[PET-OMat-S (machine-learned potential)] InAl₄P₃As₂ in R3m, rhombohedral: isotropic shear modulus μ (Hill approximation) = 39.86 GPa, Hill-averaged Young's modulus = 100.7 GPa, ν_H = 0.263, empirical Vickers hardness estimate = 6.018 GPa, polycrystalline longitudinal elastic wave velocity v_l = 6.070 km s⁻¹, polycrystalline transverse sound velocity = 3.441 km s⁻¹
[PBE] L12 PtNi₃, (111) face, t_film = 6.2 Å: DOS within ~0.2 eV of E_F = 1.770 states/eV per atom, spin polarization near the Fermi level = -72.43 %, maximum atom-resolved spin moment = 0.808 μ_B
[PET-OMat-S (machine-learned potential)] Ga₃AlAs₄ in Pm, monoclinic: formation energy per atom = -0.36 eV/atom
[optB88-vdW] Ga-I, neutral Ga vacancy, pure-element reservoirs, 32-atom supercell (remark: doubtful: it includes the strain energy of another functional's geometry): defect formation enthalpy ΔH_f = 0.44 eV
[SevenNet-l3i5 (machine-learned potential)] InAlO₃ in R3c, rhombohedral, neutral F interstitial, pure-element reservoirs, 40-atom supercell: defect formation enthalpy ΔH_f = 0.88 eV
[PBEsol] ScIn₃Al₂N₆ in Cm, monoclinic: formation energy per atom = -0.74 eV/atom
[LDA] epsilon-TiO, (101̄0) face, t_film = 15.6 Å: E_vac − E_F = 3.91 eV; vs experimental value: TiO (phase not stated): work function 4.7 eV (photoemission spectroscopy)
[PBE] W₂S₃Te in P3m1, trigonal, neutral Cu interstitial, simulation box of 24 atoms (remark: doubtful): total magnetization of the cell = 0.000 μ_B, maximum atom-resolved spin moment = 0.000 μ_B
[PET-OMAD-S (machine-learned potential)] Ta4InTe4Se4 in F-43m, (001) surface, 5.5 Å film: surface formation energy = 0.38 J/m^2
[PBEsol] ZrNb₂ in Fd3̄m, cubic, Hf incorporated on the Zr sublattice, 12.5% Hf-doped: lattice constant a = 7.754 Å, average bond length at the dopant site (16 nearest neighbors) = 3.239 Å, change in cell volume per atom = -0.139 %
[PET-OMat-S (machine-learned potential)] Li₄Se₃S in P3m1, trigonal: bulk modulus K = 33 GPa
[HSEsol] zinc-blende SiGe: theoretical band-gap energy = 1.04 eV; vs experimental value: Si0.5Ge0.5 (alloy, amorphous): optical gap 1.45 eV (film, hydrogenated a-Si,Ge:H, about 50 at.% Ge, glow discharge, Tauc plot)
[r2SCAN] NiSi in Pmmn: lattice parameter c = 4.671 Å; vs experimental value: c = 4.698 Å (powder XRD, on the paper's own axes)
[MACE-MPA-0 (machine-learned potential)] SnGeTeSe3, sheet: formation energy per atom = -0.18 eV/atom
[LDA] ZrGe₅N₈ in R3̄m, rhombohedral, neutral N interstitial, simulation box of 28 atoms (remark: doubtful): total magnetization of the cell = 0.249 μ_B, maximum atom-resolved spin moment = 0.055 μ_B
[PBE] Cu₃Al₄ in C2/m, monoclinic, Cd incorporated on the Al sublattice (next to 5 Al and 7 Cu), 1-in-20 replacement: DOS within ~0.4 eV of E_F = 0.346 states/eV per atom
[PBEsol] GaAs in P3m1, trigonal, neutral O interstitial, simulation box of 36 atoms: greatest distance moved by any host atom = 0.472 Å
[PBEsol] MgZnO₂ in Cm, monoclinic: lattice constant a = 16.88 Å, b lattice parameter = 3.268 Å, lattice parameter c = 5.147 Å
[PBE] Co₂NiSi₆ in I4/mmm, tetragonal, (100) face, t_film = 7.6 Å: DOS within ~0.2 eV of E_F = 0.537 states/eV per atom
[rev-vdW-DF2] r-BN in R3m, sheet, 3 layers: theoretical band-gap energy = 4.22 eV; vs experimental value: BN (R3m): optical gap 6.15 eV (film, 1 layer, 4 K, deep-UV reflectance contrast)
[LAK] Ti₂P in P31m, trigonal, Sb incorporated on the P sublattice (site 2 of 2), 1-in-9 replacement (remark: doubtful: it includes the strain energy of another functional's geometry): substitutional energy = 2.32 eV
[PBE] WZ InP: theoretical band-gap energy = 0.43 eV; vs experimental value: InP (P63mc): band gap 1.42 eV (nanostructure, 300 K, photoluminescence)
[PBE0@PBE] β-Si₃N₄ in P6₃/m, hexagonal, (0001) face, t_film = 4.4 Å: theoretical band-gap energy = 3.36 eV; vs experimental value: bulk Si3N4 (amorphous): band gap 5.0 eV (stoichiometric)
[r2SCAN] Ru₂GeSi in P2₁, monoclinic, (100) face, t_film = 14.4 Å: E_vac − E_F = 4.59 eV
[PET-OMat-S (machine-learned potential)] Pb₄SnSe₅ in I4/mmm, tetragonal: bulk modulus K = 43 GPa
[PBEsol] Ti2HfCN2 in Immm, (010) surface, 4.4 Å film: E_vac − E_F = 2.70 eV
[PBEsol] PtSnS in P213: lattice constant a = 6.111 Å
[PBE] Ti₂N₂S in Cmc2₁, orthorhombic: volume = 18.5 Å³ per atom
[HSE06@PBE] GaAl2N3, (010) film, about 14 Å thick ({110} on the underlying cubic axes): theoretical band-gap energy = 3.61 eV
[LDA (VWN)] rock-salt HfN in Fm3̄m, cubic, (001) face, t_film = 9.0 Å (remark: doubtful: it includes the strain energy of another functional's geometry): surface formation energy = 1.95 J/m^2
[SevenNet-l3i5 (machine-learned potential)] HfSnS4 in I41/a, (110) surface, 4.4 Å film: surface formation energy = 0.20 J/m^2
[RPBE+D3] SnSSe in C2/m, monoclinic, two-dimensional crystal, layer count 2: ionization energy = 6.07 eV